Y$_4$N$_2$S$_3$ (space group #15) was studied in DFT (r2SCAN), where its mean atomic volume equals 19.9 Å3/atom.
Within DFT (r2SCAN), AgNbSe₂ (space group P6₃/mmc) is found to have a mean atomic volume of 21.8 Å3/atom.
Within r2SCAN+rVV10, K3SmTb2Te6 (space group C2/m) is found to have a mean atomic volume of 35.4 Å3/atom.
As measured, C6H2N10O10 (P21/c) has a volume of 11.84 Å³/atom (150 K, diffraction). Within r2SCAN+rVV10, C$_6$H$_2$N$_{10}$O$_{10}$ (space group #14) is found to have a mean atomic volume of 11.3 Å3/atom.
Within DFT (r2SCAN), Mn$_3$Ru (space group #63) is found to have a mean atomic volume of 13.9 Å3/atom.
Ta$_2$VRh (space group #40) was studied in DFT (r2SCAN), where its mean atomic volume equals 15.8 Å3/atom.
Within DFT (r2SCAN), Sc5Pd2Pt5 (space group C2/m) is found to have a mean atomic volume of 17.3 Å3/atom.
Within DFT (r2SCAN), NbMn$_4$Ru (space group #216) is found to have a mean atomic volume of 13.3 Å3/atom.
K2Zr3Cl9 (space group C2/m) was studied in r2SCAN+rVV10, where its mean atomic volume equals 26.5 Å3/atom.
Within DFT (r2SCAN), LaZrCo10 (space group Pmmm) is found to have a mean atomic volume of 13.8 Å3/atom.
La$_2$ZrZn (space group #99) was studied in DFT (r2SCAN), where its mean atomic volume equals 27.2 Å3/atom.
Pd$_6$AuSn$_2$ (space group #12) was studied in DFT (r2SCAN), where its mean atomic volume equals 16.3 Å3/atom.
AgPb$_2$Cl$_5$ (space group #15) was studied in r2SCAN+rVV10, where its mean atomic volume equals 25.1 Å3/atom.
Within DFT (r2SCAN), RhPtAu$_2$ (space group #99) is found to have a mean atomic volume of 16.1 Å3/atom.
Y$_3$AsSe$_2$ (space group #164) was studied in DFT (r2SCAN), where its mean atomic volume equals 24.2 Å3/atom.
Within DFT (r2SCAN), Co4Al3Ge (space group Pmmm) is found to have a mean atomic volume of 11.5 Å3/atom.